DFT results

InAu₂AsS₄ (space group P1), under an applied pressure of 4 GPa / PBEsol (remark: doubtful) / average ε_∞: 14.89 / mean long-wavelength refractive index: 3.859
In₃NbTe₂ (space group I4/mmm), lattice parameters set to In₃SbTe₂ values / PBEsol / lowest ω_opt(Γ) (< 0 if imaginary): -66.43 cm⁻¹
Rb₂ZnH₄ (space group I4/mmm) / HSE06 / volume per atom: 16.5 Å³/atom
ZrGeO₄ (space group Pmn2₁) / r2SCAN / heat of formation: -2.67 eV atom⁻¹
CoO2 (space group R-3m) / rVV10 / average DOS within approximately ±0.4 eV of the Fermi level: 0.865 states/eV per atom / near-E_F spin polarization: -55.36 % / largest atomic spin magnetic moment: 0.668 μB
3R-MoSe₂ (space group R3m), under uniaxial strain of +1.5% in the [11̄00] direction / HSE06+D3 / theoretical E_gap: 1.42 eV; vs measured: MoSe2 (R3m): optical gap 1.54 eV (nanostructure, 1 layer, photoluminescence)
FeSb2 (space group Pnnm) / PBEsol / volume per atom: 19.3 Å³/atom; vs measured: volume 20.32 Å³/atom (diffraction)
Ta₃HfC₄ (space group Pmmm) / r2SCAN / theoretical density: 14.01 g/cc / mean nearest-neighbour distance: 2.236 Å / lattice parameter a: 3.179 Å / b: 4.504 Å / c lattice constant: 6.368 Å / mean distance d_avg of the 6 nearest atoms from the Hf site: 2.266 Å
VNi (space group P21/m), +1.6% uniaxial strain along [010] / r2SCAN / maximum distance from V to its first-shell neighbors: 2.752 Å / average transverse strain: -0.394 %
Sc₂AlN₃ (space group P3̄m1), -1.5% biaxial (0001) strain at constant perpendicular cell length / LDA / theoretical E_gap: 0.26 eV
LaFI2 (space group P63/mmc) / HSE06+BSE (remark: doubtful) / E_B of the lowest-lying direct exciton: 0.687 eV / energy of the lowest optically active exciton: 3.088 eV / refractive index n at 589 nm with electron-hole interaction: 2.224
LuPtGe₃ (space group I4mm) / r²SCAN-L / heat of formation: -0.37 eV atom⁻¹
AuAlS₂ (space group R3̄m) / LDA / average electron effective mass: 0.30 m_e
TiRh₃ (space group Pm3̄m), under uniaxial strain of -1.5% in the [111] direction / PBEsol / average DOS within approximately ±0.2 eV of the Fermi level: 0.896 states/eV per atom / Fermi-surface average of v_F: 4.146 10⁵ m/s / total energy per atom referenced to zero strain: 4.572 meV/atom / uniaxial tensile stress (negative in compression): -7.205 GPa
WRu₅Si₄ (space group P4/mmm) / HSE06 / theoretical E_gap: 0.00 eV
Sr₄ZnO₅ (space group I4/mmm) / r2SCAN / average electron effective mass: 0.44 m_e
LaPt₂Ge₂ (space group I4/mmm), lattice parameters set to LaFe₂Ge₂ values / r²SCAN+SOC / average DOS within approximately ±0.2 eV of the Fermi level: 0.635 states/eV per atom
Y₂S₃ (space group P3̄m1) / SevenNet-0 (machine-learned potential) / volume per atom: 23.5 Å³/atom; vs measured: Y2S3 (P21/m): volume 23.57 Å³/atom (293 K, diffraction)
Ta₂NiAl₃ (space group R3̄m) / HSE06 / bulk elastic modulus: 182 GPa
Ti2CoAl2 (space group P-1) / r2SCAN / lattice parameter a: 2.909 Å / b: 5.063 Å / c lattice constant: 5.365 Å / theoretical density: 4.767 g/cc / mean nearest-neighbour distance: 2.510 Å / mean separation ⟨d⟩ between cobalt and its 8 closest neighbors: 2.526 Å
LaTiTaO6 (space group P-31c), -0.5% biaxial strain in the (0001) plane / r2SCAN / volume per atom: 13.5 Å³/atom
InAlBSb₃ (space group Cm) / PBEsol / bulk elastic modulus: 60 GPa
Ti2Sn2TeS3Se4 (space group P1) / PBEsol / heat of formation: -0.54 eV atom⁻¹
Ca4AsSeSCl (space group I-4m2) / mTASK (remark: doubtful) / direction-averaged hole mass m_h (harmonic mean): 0.705 m_e
Na₂TeCl₂Br₄ (space group I4/m) / HSE06 (remark: doubtful: it relaxed to a cell whose proportions differ from the given one's by over 8%) / lowest ω_opt(Γ) (< 0 if imaginary): -38.01 cm⁻¹
RuCo₂Al₃ (space group P4/mmm) / HSE06 / volume per atom: 11.9 Å³/atom
ZrTaNb (space group I4mm) / HSE06 / heat of formation: 0.09 eV atom⁻¹
InGeCrF₆ (space group P3), under uniaxial strain of +1.5% in the [112̄0] direction / HSE06 / magnetic moment: 0.33 μB/atom
Ta₂Pd (space group P4/nmm) / PBEsol / bulk elastic modulus: 217 GPa
AuSn (space group P6/mmm) / r²SCAN+SOC / average DOS within approximately ±0.2 eV of the Fermi level: 0.471 states/eV per atom
SbTaO₄ (space group I4₁/a) / HISS / lowest ω_opt(Γ) (< 0 if imaginary): -135.2 cm⁻¹
Al3P2As (space group Imm2) / PBEsol (remark: without LO-TO splitting) / highest optical phonon frequency at Γ: 432 cm⁻¹